Simulation summary

At the DFT (r2SCAN) level, Au3Cd in I4/mmm, No. 139 shows a volume per atom of 18 Å^3/atom. In the lab, Au3Cd (P4/mmm) shows a volume of 17.46 Å³/atom (diffraction).
According to DFT-PBEsol, Ti2SiMoC4 in P3m1, No. 156 has a volume per atom of 12 Å^3/atom.
According to DFT (r2SCAN), Sr2Pd4As3 in I-4m2 has a volume per atom of 21 Å^3/atom.
According to DFT (LDA), SrO2 in I4/mmm (at 3 GPa) has a volume per atom of 13 Å^3/atom. In experiments on SrO2 (I4/mmm) at ambient pressure, the volume is 13.76 Å³/atom (diffraction).
At the HSE06+D3 level, C10H4F2O2S in Pnma, No. 62 (at p = 1.5 GPa) shows a volume per atom of 10 Å^3/atom. In experiments on C10H4F2O2S (Pnma) at ambient pressure, the volume is 11.22 Å³/atom (120 K, diffraction).
At the DFT (r2SCAN) level, Sr3Mg2Ag2Bi4 in P-3m1, No. 164 (+1.2% isotropic strain within the (0001) plane) shows a volume per atom of 32 Å^3/atom.
According to MACE-MPA-0 (machine-learned potential), Co4Mo3 in I4/mmm has a volume per atom of 13 Å^3/atom.
At the r2SCAN+D3(BJ) level, MgY2Te4 in R-3m, No. 166 shows a volume per atom of 32 Å^3/atom.
According to PET-OMat-S+D3(BJ) (machine-learned potential), CI2Se4 in Pna2_1, No. 33 (at p = 6 GPa) has a volume per atom of 23 Å^3/atom.
According to hybrid DFT (HSE06), CrNb2CN2 in I4/mmm, No. 139 has a volume per atom of 10 Å^3/atom.
At the DFT-PBEsol level, LiSeO4 in P-1 shows a volume per atom of 13 Å^3/atom.
At the DFT (LDA) level, Ti3W3CN5 in P3m1, No. 156 shows a volume per atom of 10 Å^3/atom.
According to MACE-MPA-0 (machine-learned potential), Ta3NbMo2 in I4/mmm, No. 139 (+0.5% isotropic strain within the (001) plane) has a volume per atom of 17 Å^3/atom.
According to rVV10, C12H10Cl2ZnN2O4 in P-1 (+3% uniaxial strain along [100]) has a volume per atom of 11 Å^3/atom.
According to PET-OMAD-S (machine-learned potential), Ga8N4As3Sb in P3m1, No. 156 has a volume per atom of 17 Å^3/atom.
According to DFT (LDA), Sn2Te in Cmcm, No. 63 has a volume per atom of 34 Å^3/atom.